First-principles data

crystal & space group & method & remark & result & lab value \\
\hline
hexagonal CaCuGe & #194 & DFT-r2SCAN & - & maximum atomic magnetic moment μ$_{max}$ 0.07 μB; μ_0M_s 0.06 T; absolute spin polarisation at the Fermi level 47 %; energy by which FM order is favored over the best competing order 15 meV per magnetic atom & - \\
Tc4Fe2AlGe & R-3m & DFT-PBE & - & maximum atomic magnetic moment μ$_{max}$ 2.28 μB; μ_0M_s 0.00 T; absolute spin polarisation at the Fermi level 0.0 %; energy by which FM order is favored over the best competing order -24 meV per magnetic atom & - \\
tetragonal CsMnP & #129 & r2SCAN+rVV10 & - & maximum atomic magnetic moment μ$_{max}$ 3.88 μB; μ_0M_s 0.00 T; energy by which FM order is favored over the best competing order -465 meV per magnetic atom & ordered moment = 3.55 μB (for Mn, at 5 K, by neutron diffraction, on a powder) \\
orthorhombic B$_{6}$LuMn$_{2}$ & #71 & DFT-r2SCAN & - & maximum atomic magnetic moment μ$_{max}$ 1.85 μB; μ_0M_s 0.00 T; absolute spin polarisation at the Fermi level 0.0 %; energy by which FM order is favored over the best competing order -130 meV per magnetic atom & - \\
orthorhombic FeLiNi$_{2}$O$_{4}$ & #65 & r2SCAN+U & - & maximum atomic magnetic moment μ$_{max}$ 4.00 μB; μ_0M_s 0.80 T; energy by which FM order is favored over the best competing order -66 meV per magnetic atom & - \\
rhombohedral CoGe$_{2}$La & #166 & DFT-r2SCAN & the magnetic order is undecided & maximum atomic magnetic moment μ$_{max}$ 0.61 μB; μ_0M_s 0.07 T; absolute spin polarisation at the Fermi level 24 %; energy by which FM order is favored over the best competing order 4 meV per magnetic atom & - \\
tetragonal HfIn$_{4}$Pa$_{2}$ & #127 & DFT-r2SCAN & the magnetic order is undecided & maximum atomic magnetic moment μ$_{max}$ 0.41 μB; μ_0M_s 0.00 T; absolute spin polarisation at the Fermi level 0.0 %; energy by which FM order is favored over the best competing order -3 meV per magnetic atom & - \\
monoclinic CeFeSi$_{2}$ & #11 & DFT-r2SCAN & - & maximum atomic magnetic moment μ$_{max}$ 1.34 μB; μ_0M_s 0.00 T; absolute spin polarisation at the Fermi level 0.0 %; energy by which FM order is favored over the best competing order -169.6 meV per magnetic atom & - \\
tetragonal CrCsH$_{3}$ & #140 & r2SCAN+rVV10 & - & maximum atomic magnetic moment μ$_{max}$ 2.78 μB; μ_0M_s 0.00 T; energy by which FM order is favored over the best competing order -56 meV per magnetic atom & - \\
cubic BiPbTbTh & #216 & r2SCAN+rVV10 & 4f moments left out & maximum atomic magnetic moment μ$_{max}$ 0.20 μB; μ_0M_s 0.07 T; absolute spin polarisation at the Fermi level 21 %; energy by which FM order is favored over the best competing order 11 meV per magnetic atom & - \\
tetragonal copper manganese arsenide & #129 & DFT-PBE & - & maximum atomic magnetic moment μ$_{max}$ 3.27 μB; μ_0M_s 0.00 T; absolute spin polarisation at the Fermi level 0.0 %; energy by which FM order is favored over the best competing order -179 meV per magnetic atom & MnCuAs (tetragonal Cu2Sb type, P4/nmm): ordered moment = 3.6 μB (film, for Mn, 300 K, neutron diffraction) \\
monoclinic LiNiO$_{2}$ (lithium nickel oxide) & #14 & r2SCAN+U & - & maximum atomic magnetic moment μ$_{max}$ 1.12 μB; μ_0M_s 0.35 T; energy by which FM order is favored over the best competing order 10 meV per magnetic atom & - \\
triclinic Li$_{7}$Mo$_{2}$NiO$_{10}$ & #1 & r2SCAN+U & the magnetic order is undecided & maximum atomic magnetic moment μ$_{max}$ 1.65 μB; μ_0M_s 0.00 T; energy by which FM order is favored over the best competing order 0.0 meV per magnetic atom & - \\
MgTcB4 & Pmmm & DFT-r2SCAN & the magnetic order is undecided & maximum atomic magnetic moment μ$_{max}$ 0.37 μB; μ_0M_s 0.10 T; absolute spin polarisation at the Fermi level 37 %; energy by which FM order is favored over the best competing order -1 meV per magnetic atom & - \\
rhombohedral Cr$_{2}$S$_{3}$Sc$_{2}$Se$_{3}$ & #146 & r2SCAN+rVV10 & - & maximum atomic magnetic moment μ$_{max}$ 2.85 μB; μ_0M_s 0.34 T; energy by which FM order is favored over the best competing order 10 meV per magnetic atom & - \\
CsW2O6 & Fd-3m & DFT-r2SCAN & - & maximum atomic magnetic moment μ$_{max}$ 0.23 μB; μ_0M_s 0.08 T; absolute spin polarisation at the Fermi level 100 % & - \\
tetragonal MnSi (manganese monosilicide) & #123 & DFT-r2SCAN & - & maximum atomic magnetic moment μ$_{max}$ 1.71 μB; μ_0M_s 0.00 T; absolute spin polarisation at the Fermi level 0.0 %; energy by which FM order is favored over the best competing order -66 meV per magnetic atom & MnSi (B20, P213): ordered moment = 0.4 μB (for Mn, approximate, helical ordered state); MnSi (P213): saturation magnetisation = 0.188 T (field-induced saturation, low temperature) \\
cubic FeTa$_{2}$W & #225 & DFT-r2SCAN & the magnetic order is undecided & maximum atomic magnetic moment μ$_{max}$ 1.66 μB; μ_0M_s 0.00 T; absolute spin polarisation at the Fermi level 0.0 %; energy by which FM order is favored over the best competing order -3.2 meV per magnetic atom & - \\
L12 FeNi3 & Pm-3m & DFT-r2SCAN & - & maximum atomic magnetic moment μ$_{max}$ 3.19 μB; μ_0M_s 1.43 T; absolute spin polarisation at the Fermi level 58 %; energy by which FM order is favored over the best competing order 111 meV per magnetic atom & ordered moment = 2.99 μB (Cu3Au type, for Fe, ordered state), saturation magnetisation = 1.265 T (300 K) \\
rhombohedral FeLa$_{2}$LiO$_{6}$ & #148 & r2SCAN+U & - & maximum atomic magnetic moment μ$_{max}$ 2.65 μB; μ_0M_s 0.00 T; energy by which FM order is favored over the best competing order -9 meV per magnetic atom & - \\
full-Heusler Co$_{2}$GaMn & - & DFT-r2SCAN & - & maximum atomic magnetic moment μ$_{max}$ 2.95 μB; μ_0M_s 1.12 T; absolute spin polarisation at the Fermi level 20 %; energy by which FM order is favored over the best competing order 26 meV per magnetic atom & ordered moment = 3 μB (L21, for Mn), saturation moment per atom = 1.02 μB \\
orthorhombic C$_{4}$CoLiSc$_{2}$ & #71 & DFT-r2SCAN & the magnetic order is undecided & maximum atomic magnetic moment μ$_{max}$ 0.54 μB; μ_0M_s 0.00 T; absolute spin polarisation at the Fermi level 0.0 %; energy by which FM order is favored over the best competing order -4 meV per magnetic atom & - \\
hexagonal AgS$_{2}$Zr & #194 & DFT-r2SCAN & - & maximum atomic magnetic moment μ$_{max}$ 0.40 μB; μ_0M_s 0.00 T; energy by which FM order is favored over the best competing order -14.9 meV per magnetic atom & - \\
monoclinic CaO$_{4}$Ti$_{2}$ & #12 & r2SCAN+rVV10 & - & maximum atomic magnetic moment μ$_{max}$ 0.56 μB; μ_0M_s 0.00 T; absolute spin polarisation at the Fermi level 0.0 %; energy by which FM order is favored over the best competing order -9 meV per magnetic atom & - \\